Calculated properties

At the r2SCANh level, MnFeO$_3$ (space group Cc, #9) (remark: the magnetic order is undecided) shows a maximum local magnetic moment of 3.85 μ_B, a saturation magnetisation μ_0M_s of 0.00 T and an E(lowest non-FM order) − E(FM) of -165 meV per magnetic atom. According to r2SCAN+U, Mn$_2$VO$_5$ (space group C2/c, #15) has a maximum local magnetic moment of 4.11 μ_B, a saturation magnetisation μ_0M_s of 0.00 T and an E(lowest non-FM order) − E(FM) of -12 meV per magnetic atom. According to r2SCAN+U, CaCr2O4 (space group C2/m) has a maximum local magnetic moment of 2.42 μ_B, a saturation magnetisation μ_0M_s of 0.00 T and an E(lowest non-FM order) − E(FM) of -44 meV per magnetic atom. As measured, CaCr2O4 (Pnma) has an ordered moment of 2.88 μB (for Cr, 1.5 K, neutron powder diffraction). At the r2SCAN level, Li$_3$IrO$_3$ (space group P4$_2$/mnm, #136) shows a maximum local magnetic moment of 0.48 μ_B, a saturation magnetisation μ_0M_s of 0.00 T and an E(lowest non-FM order) − E(FM) of -4 meV per magnetic atom. At the r2SCAN level, Ti2Ru2Si (space group R3m) shows a maximum local magnetic moment of 1.03 μ_B, a saturation magnetisation μ_0M_s of 0.17 T, an absolute DOS spin polarization at E$_F$ of 100 % and an E(lowest non-FM order) − E(FM) of 14 meV per magnetic atom. At the r2SCAN+rVV10 level, CrTe (space group P4/nmm, #129) (remark: the magnetic order is undecided) shows a maximum local magnetic moment of 3.76 μ_B, a saturation magnetisation μ_0M_s of 0.81 T, an absolute DOS spin polarization at E$_F$ of 100 % and an E(lowest non-FM order) − E(FM) of 3 meV per magnetic atom. In experiments on CrTe (NiAs type, P63/mmc), the ordered moment is 2.45 μB (for Cr) and the saturation magnetisation is 0.31 T (293 K). According to r2SCAN+U, MnScThO$_5$ (space group Pc, #7) (remark: the magnetic order is undecided) has a maximum local magnetic moment of 3.38 μ_B. According to r2SCAN+rVV10, HfRuTaO$_7$ (space group P2$_1$/c, #14) has a maximum local magnetic moment of 1.06 μ_B, a saturation magnetisation μ_0M_s of 0.00 T and an E(lowest non-FM order) − E(FM) of -150 meV per magnetic atom.